Within r2SCAN+rVV10, the (110) Mn2IrAl surface in F-43m (4.1 Å thick film) is found to have a net magnetic moment of 2.19 μB per atom.

A rhenium-on-molybdenum substitution (Re_Mo) (site 2 of 4) in a sheet of TiMo4S8Se2 (substituted fraction x = 1/8) was studied in DFT (LDA) (remark: doubtful), where its work function equals 5.68 eV.

Within DFT-PBEsol, Pb3Sn2Se4Te in R3m is found to have a lowest optical phonon at the zone centre (negative if imaginary) of 28.92 cm⁻¹.

A neutral silver vacancy (V_Ag) (site 2 of 5) in Au5Ag7 in Pmm2 (Ag-rich limit, 36-atom supercell) was studied in DFT-r2SCAN, where its formation energy equals 0.92 eV.

Within DFT-r2SCAN, the (11-20) Sr2BiI surface in R-3m (7.3 Å thick film) is found to have an electron affinity of 2.87 eV.

The (100) surface of Ni3Cu in Imm2 (6.1 Å film) was studied in EAM (force field), where its surface energy equals 3.13 J/m².

A neutral Hf-on-Mg antisite in MgHf2O5 in Cmc21 (32-atom cell) was studied in DFT-HSE06, where its theoretical widest gap near the Fermi level equals 4.450 eV and its theoretical gap between filled and empty levels equals 1.496 eV.

Within DFT-r2SCAN, the (110) ScAuZnAl surface in F-43m (11.4 Å thick film) is found to have a density of states within about 0.2 eV of the Fermi level of 0.374 states/eV per atom.

NbB in I4_1/amd was studied in DFT-PBEsol, where its theoretical band gap equals 0.00 eV. Experimentally, NbB (Cmcm) has a band gap of 0 eV (a metal, no gap).

MgZr2In in I4/mmm was studied in r2SCAN+SOC, where its density of states within about 0.2 eV of the Fermi level equals 0.853 states/eV per atom and its mean Fermi velocity equals 3.845 10⁵ m/s.

Within DFT-PBEsol, ordered Zr0.5Ti0.5Ag4 in C2/m (remark: doubtful: it relaxed to a cell whose proportions differ from the given one's by over 8%) is found to have a longitudinal speed of sound in a polycrystal of 4.233 km/s, a transverse speed of sound in a polycrystal of 2.001 km/s and an elastic Debye temperature of 260.8 K.

A (100) film of YbAu2Si2 (about 11 Å thick) was studied in DFT-PBEsol, where its work function equals 4.44 eV.

In2SnBi2 in C2/m was studied in PBEsol+D3(BJ) (remark: doubtful), where its density of states within about 0.4 eV of the Fermi level equals 0.404 states/eV per atom.

the (100) BaAu3Si surface in I4mm (4.7 Å thick film) was studied in DFT-HSE06, where its density of states within about 0.2 eV of the Fermi level equals 0.469 states/eV per atom.

Within r2SCAN+SOC, a neutral hafnium vacancy (V_Hf) (next to 2 Ga, 2 Hf and 10 Zn) in Hf2Zn3Ga in Pmm2 (36-site supercell, all Δμ = 0 relative to the elemental phases) (remark: doubtful: it includes the strain energy of another functional's geometry) is found to have a formation energy of 2.64 eV.

Within DFT (LDA), the (001) surface of ZrNiGe in Pnma (10.9 Å film) is found to have a work function of 3.74 eV.

the (11-20) CoNiCu2 surface in P-6m2 (6.2 Å thick film) was studied in DFT-r2SCAN, where its surface energy equals 2.17 J/m².

Within DFT-HSE06, the (101) RhNi2Zn3 surface in P4/mmm (11.0 Å thick film) is found to have a density of states within about 0.2 eV of the Fermi level of 0.332 states/eV per atom.

The (110) surface of MgRh2Al in P4/mmm (6.4 Å film) was studied in DFT-PBEsol, where its surface energy equals 2.08 J/m².

the (101) Mn5ZnGa4 surface in P4/mmm (7.9 Å thick film) was studied in DFT-r2SCAN, where its surface energy equals 1.49 J/m².

N substituting for S (next to 2 Mo and 1 W) in a sheet of WMoS2Se2 (1 in 12) was studied in r2SCAN+rVV10 (remark: doubtful), where its electron affinity equals 4.88 eV.

the (11-20) CsFeGaF6 surface in P312 (10.8 Å thick film) was studied in DFT-HSE06, where its theoretical band gap equals 3.63 eV.

Mn substituting for Mo in 2H-MoTe2 in P63/mmc (1 in 8) was studied in r2SCAN+rVV10, where its lattice constant a equals 3.560 Å, its lattice constant c equals 14.10 Å, its mean distance from the doped site to its 6 nearest neighbours equals 2.690 Å and its change in volume per atom equals 0.530 %.

The (10-10) surface of Ba2LaAg6 in P6/mmm (21.6 Å film) was studied in HSE12s, where its work function equals 2.82 eV.

Ca3Mg4 in I4/mmm was studied in SevenNet-l3i5 (machine-learned potential), where its lowest optical phonon at the zone centre (negative if imaginary) equals 61.16 cm⁻¹.

Within AM05, Na substituting for Ba in trigonal BaSi2 in P-3m1 (16.7% Na) is found to have a density of states within about 0.4 eV of the Fermi level of 0.296 states/eV per atom.

Y5Zr3N8 in R-3m was studied in vdW-DF2, where its density of states within about 0.4 eV of the Fermi level equals 0.218 states/eV per atom.

Within PBEsol+U, the (11-20) BaOsCoO6 surface in P312 (5.1 Å thick film) is found to have a net magnetic moment of 0.33 μB per atom.

Within PBEsol+SOC, Ta2W2Mo3P7 in P3m1 is found to have a density of states within about 0.4 eV of the Fermi level of 0.357 states/eV per atom.

Nb8NiPt3 in C2/m was studied in optPBE-vdW, where its volume equals 16.9 Å³ per atom.

Within DFT-HSE06, Re substituting for Ta in rock-salt TaC in Fm-3m (1 in 16) (remark: doubtful: it includes the strain energy of another functional's geometry) is found to have a substitution energy of 3.03 eV.

Within DFT-r2SCAN, the (10-10) Ti3Co2Al3 surface in P-62m (17.4 Å thick film) is found to have a density of states within about 0.2 eV of the Fermi level of 0.659 states/eV per atom.